Compound  Symmetry  System  Functional  Remark  Result  experiment
Al(N(CH3)2)3Cl* → Al(N(CH3)2)2Cl* + N(CH3)2* on the Al/Sc-terminated Al3Sc(111) surface  -  -  harmonic transition-state theory on optB88-vdW//rev-vdW-DF2  the same calculation in rev-vdW-DF2 missed its lab check on barriers  200 °C forward rate constant, log10(k/s⁻¹) 6.3; 300 °C forward rate constant, log10(k/s⁻¹) 7.6; 400 °C forward rate constant, log10(k/s⁻¹) 8.5; 300 °C reverse rate constant per site at unit coverages, log10(k/s⁻¹) 5.7  -
dissociative electron capture by gaseous ScCl3(AsH3) to form the ScCl3⁻ anion and neutral AsH3  -  -  PBE0-D3(BJ)//ωB97X-D3(BJ)  not checked against measurements  thermochemical reaction threshold ΔE(0 K) -1.03 eV  -
Zn/Zr co-substituted wurtzite AlN with cation-site fractions of 8.33% Zn and 8.33% Zr  -  (0001) film, -1% biaxial strain, one Al40Zn4Zr4N48 SQS, single-domain  r2SCAN meta-GGA  the same calculation in r2SCAN+rVV10 missed its lab check  d33,f (clamped film, out-of-plane) 4.33 pm/V  -
atomic F adsorbed on α-cristobalite SiO2(101) with 4.9 NH2 per nm²  -  coverage 0.61 per nm²  rev-vdW-DF2//r²SCAN+rVV10  not checked against measurements; the surface is metastable, as it has a lower form; at best metastable, as a reacted form is lower in r2SCAN+rVV10  adsorption energy (negative if bound) -1.89 eV; E(adsorbate/surface) − E(surface) − ½E(F2) -0.71 eV  -
the reaction H2* + F* → HF* + H* on Ir(211)  -  -  RPBE//rev-vdW-DF2  not checked against measurements  reaction energy relative to isolated adsorbed species, without coadsorbate interactions -0.58 eV  -
wurtzite GaN  -  oxygen-vacancy pair (O_N–V_Ga), charge -1, spin 1/2, about C1 symmetry, nucleus: Ga with 4 N at 1.92 to 1.95 Å, 1.93 Å from the atom with the most spin  r²SCAN on HSE06 geometries  -  ⁶⁹Ga quadrupolar coupling constant CQ -10.0 MHz; Voronoi spin population of the atom -0.004 electrons  -
cubic LiCu2Si  Fm-3m, cubic  -  r2SCAN meta-GGA  -  a 5.700 angstrom  a = 5.776 Å (diffraction)
Al0.75Sc0.25N (wurtzite), O content 6.25% of anion sites, compensating cation vacancies 2.08% of cation sites  -  (0001) film, -1% biaxial strain, one Al35Sc12N45O3 SQS, single-domain  r²SCAN+rVV10  -  frozen-ion piezoelectric constant e33 -0.54 C/m²; internal-strain term of e33 2.34 C/m²; unrelaxed-ion elastic constant C33 402 GPa  -
MoH2Cp2 adsorbed on Mo(111)  -  -  detailed balance with unit sticking on RPBE//rev-vdW-DF2  the same calculation in rev-vdW-DF2 missed its lab check on binding energies; some starts fell apart, so it may be short-lived  log10(k_des/s⁻¹) at 200 °C 2.0; log10(k_des/s⁻¹) at 300 °C 4.8; log10(k_des/s⁻¹) at 400 °C 6.7  -
gaseous CF3CF2CH3  -  name: 1,1,1,2,2-pentafluoropropane  PBE0-D3(BJ)//ωB97X-D3(BJ)  not checked against measurements; the ion is at best metastable  adiabatic electron affinity EA_ad (pronounced bond stretching in the anion) -0.85 eV; vertical detachment energy (VDE) of the highly stretched anion 2.43 eV  -
the gas-phase dissociative ionization e⁻ + Htriaz → triaz + H⁺ + 2 e⁻  -  parent molecule: 1,3-diisopropyltriazene, triaz: the neutral radical of the 1,3-diisopropyltriazenido ligand  r²SCAN-D4//ωB97X-D3(BJ)  -  thermochemical reaction threshold ΔE(0 K) 17.17 eV  -
the gas-phase reaction Si(CH3)2(N(CH3)2)2 + Si(NH2)4 → Si(CH3)2(NH2)(N(CH3)2) + Si(NH2)3(N(CH3)2)  -  second reactant: a molecular model of an amino group; surface modeled: silicon nitride  PBE0-D3(BJ)//ωB97X-D3(BJ)  not checked against measurements; one step's saddle wasn't found in DFT  relative enthalpy ΔH of the singlet TS in step 1 of 2 at 298 K (separated reactants as zero) 114.6 kJ/mol  -